Calculations on ordered PbSn0.5Si0.5P2 (space group I-4) with DFT (r2SCAN) yield a volume per atom of 25.0 Å3/atom.

With DFT (r2SCAN), we obtain for CdGa7 (space group Fm-3m) a volume per atom of 18.5 Å3/atom.

With hybrid DFT (HSE06), we obtain for RhC6N6H3 (space group P-31m) ((0001) biaxial strain, ε = +2.4%) a volume per atom of 14.1 Å3/atom.

With DFT-PBEsol, we obtain for In2Pb7 (space group P-31m) a volume per atom of 29.2 Å3/atom.

Calculations on Hf2MoWO10 (space group Pm) with MACE-MPA-0 (machine-learned potential) yield a volume per atom of 13.5 Å3/atom.

With DFT-PBEsol, we obtain for AlN (space group F-43m) a volume per atom of 10.6 Å3/atom. Experimentally, AlN (P63mc) has a volume of 10.43 Å³/atom (diffraction).

With PET-OMat-S (machine-learned potential), we obtain for AuPt5 (space group C2/m) (at 16 gigapascals) a volume per atom of 15.0 Å3/atom.

Calculations on TiCl2 (space group Fmm2) with PET-OMat-S+D3(BJ) (machine-learned potential) yield a volume per atom of 19.1 Å3/atom.